First-principles data

Al$_{2}$NP(11-20) surface (P3m1, no. 156), film thickness 10.5 Å
functional: BLYP
IP: 4.68 eV

silver tetrathiophosphate(100) surface (Pmn2$_{1}$, no. 31), film thickness 7.5 Å
functional: DFT (PBEsol)
IP: 5.72 eV

zincite (zinc(II) oxide), (10-10) face, film thickness 11.2 Å
functional: hybrid DFT (HSE06)
IP: 6.92 eV
measured: ionisation energy = 8 eV ((10-10) face)

GaAl$_{2}$PAs$_{2}$(010) surface (Imm2, no. 44), film thickness 12.0 Å
functional: LAK
IP: 5.64 eV

ZrNCl (R-3m), sheet, 2 layers
functional: PBE+D2
IP: 6.60 eV

rutile-type silicon dioxide(100) surface, film thickness 8.5 Å
functional: r2SCAN+D3(BJ)
IP: 9.12 eV
measured: SiO2 (amorphous): ionisation energy = 9.4 eV

GeH (P-3m1), sheet, 2 layers
functional: r2SCAN+rVV10
IP: 5.01 eV

InAlN$_{2}$(11-20) surface (P3m1, no. 156), film thickness 9.9 Å
functional: PBE+D4
IP: 5.32 eV